Simulation summary

CHGNet 0.3.0 (machine-learned potential) predicts that MnNbO4 (P2/c, No. 13) (remark: not the ground state) has a wavenumber of the lowest-lying optical phonon at the Brillouin zone centre (negative if imaginary) of -173.2 cm⁻¹.

PET-OMat-S (machine-learned potential) predicts that Na3GdBr6 (R3, No. 146) (uniaxially strained by -0.75% along [0001]) has a cell volume per atom of 32.4 Å³ per atom.

r²SCAN+rVV10 gives CoAgGe2 (Pmn2_1, No. 31) (P = 4.5 GPa) a density of states within about 0.2 eV of the Fermi energy of 0.353 states/eV per atom.

PBEsol gives α′-NaV2O5 a cell volume per atom of 12.3 Å³ per atom. Experiment gives NaV2O5 (Pmmn) a volume of 12.25 Å³/atom (295 K, diffraction).

LDA gives AlGa3O6 (R3) (-1.5% biaxial strain in the (0001) plane) a cell volume per atom of 9.1 Å³ per atom.

PBEsol predicts that Mg4CdCoO6 (P-3m1) has a cell volume per atom of 9.9 Å³ per atom.

r2SCAN predicts that HfZrSi2O8 (I-4m2) (+2.4% uniaxial strain along [100]) has a conduction-band effective mass of 2.42 m_0.

PBE predicts that CuAl2 (copper dialuminide) (Fm-3m, No. 225) (in the PtAl2 lattice) (remark: without LO-TO splitting) has a maximum zone-center phonon frequency (no LO-TO splitting) of 230 cm⁻¹.

PBE gives Ni2PCl (P-4m2, No. 115) (+2% biaxial strain parallel to (001)) a wavenumber of the lowest-lying optical phonon at the Brillouin zone centre (negative if imaginary) of 109.0 cm⁻¹.

PBE predicts that TiW5N6 (P-31m, No. 162) has a ρ_calc of 14.40 g/cm^3, a ⟨dNN⟩ of 2.175 angstrom, a unit cell dimension a of 4.936 angstrom, a c-axis lattice parameter of 5.742 angstrom and a Ti-site bond length averaged over the 6 nearest neighbours of 2.167 angstrom.

PBE predicts that Ta2O5 (Cmmm) has a wavenumber of the lowest-lying optical phonon at the Brillouin zone centre (negative if imaginary) of -28.09 cm⁻¹, an average high-frequency dielectric constant of 5.455 and a n∞ (orientational average) of 2.336. As measured, Ta2O5 (phase not stated) has an electronic permittivity of 4.84 (refractive index squared) and a refractive index of 2.24 (single crystal, at 514.5 nm).

SevenNet-0 (machine-learned potential) predicts that In3Br2I (P-6m2, No. 187) has an E_f of -0.69 eV/atom.

PBE gives rutile-type silicon(IV) oxide an E_f of -2.53 eV/atom. In experiments on it, the formation enthalpy is -874.4 kJ/mol, or -3.0207 eV/atom (stishovite, 298 K).

PBEsol predicts that MgCdZn4O6 (P2/m, No. 10) (-0.8% biaxial strain parallel to (001)) has a conduction-band effective mass of 0.19 m_0.

MACE-MPA-0 (machine-learned potential) predicts that Pb4S3Se (R-3m, No. 166) (P = 1.5 GPa) has a cell volume per atom of 27.2 Å³ per atom.

LDA predicts that Al2AsSb (P4/mmm, No. 123) (P = 1 GPa) has a cell volume per atom of 20.1 Å³ per atom.

PBE gives ScAlN2 (P4/mmm) (+3% biaxial strain in the (100) plane) a c-axis lattice parameter of 4.478 angstrom, a ρ_calc of 3.880 g/cm^3, a ⟨dNN⟩ of 2.186 angstrom, a shortest Al–neighbor distance in the first coordination shell of 2.186 angstrom, a longest Al–neighbour distance in the first coordination sphere of 2.239 angstrom and a lattice strain perpendicular to the (100) planes of -1.014 %.

MACE-MPA-0 (machine-learned potential) predicts that V2AsPO8 (I-4, No. 82) has a cell volume per atom of 18.3 Å³ per atom.

PBE predicts that a two-dimensional structure of WTe2 (tungsten(IV) telluride) has an electron affinity χ of 3.63 eV.

PET-OMat-S (machine-learned potential) predicts that FeS (F-43m) has an E_f of -0.31 eV/atom. Experiment gives FeS (α, iron-rich pyrrhotite) a formation enthalpy of -100 kJ/mol.

PBE gives FeCo6Pt7 (P4/mmm, No. 123) (P = 2.5 GPa) a unit cell dimension a of 2.691 angstrom, a c-axis lattice parameter of 26.02 angstrom, a ρ_calc of 15.64 g/cm^3, a ⟨dNN⟩ of 2.658 angstrom, a shortest Pt–neighbor distance in the first coordination shell of 2.654 angstrom and a longest Pt–neighbour distance in the first coordination sphere of 2.691 angstrom.

PBE+D3 predicts that Cd2SeTe (P3m1, No. 156) (-1.5% biaxial strain parallel to (0001)) has a strain energy Es of 3.678 meV/atom and an average in-plane stress (tensile positive) of -1.115 GPa.

PBE gives RbKMn4As4 (Cmmm) an E_f of -0.35 eV/atom.

PBEsol+D3(BJ) predicts that InGaAlAs3 (Imm2, No. 44) has a calculated direct gap Eg,dir of 0.206 eV.

PBEsol gives a two-dimensional structure of GaS (gallium monosulfide) an IP of 6.22 eV.

HSE06 predicts that a sheet of SnO has an IP of 5.95 eV.

PBE+rVV10L gives GeZnO2 (R-3m, No. 166) a conduction-band effective mass of 0.16 m_0.

r²SCAN+rVV10 gives B1 hafnium(IV) carbide (remark: without LO-TO splitting) a maximum zone-center phonon frequency (no LO-TO splitting) of 427 cm⁻¹.

Tersoff (force field) gives Ge3Si (P6_3mc, No. 186) (sheared by +3% between the [0001] and [1-100] axes) (remark: without LO-TO splitting) a maximum zone-center phonon frequency (no LO-TO splitting) of 434 cm⁻¹.

MS2 predicts that a two-dimensional structure of WS2 (tungsten(IV) sulfide) has a calculated band gap Eg of 2.00 eV.

PBEsol gives PbSi5C6 (P3m1) (+0.8% biaxial strain in the (10-10) plane) a cell volume per atom of 11.6 Å³ per atom.

PBEsol gives BaTi2Sb2S (P4/mmm) (+1.6% uniaxial strain along [001], other dimensions held) a density of states within about 0.2 eV of the Fermi energy of 0.940 states/eV per atom, a spin polarization P close to the Fermi level of 29.07 %, a maximum spin magnetic moment on a single atom of 0.517 Bohr magnetons, a strain energy Es of 1.608 meV/atom and a uniaxial stress σ (positive in tension) of 1.288 GPa.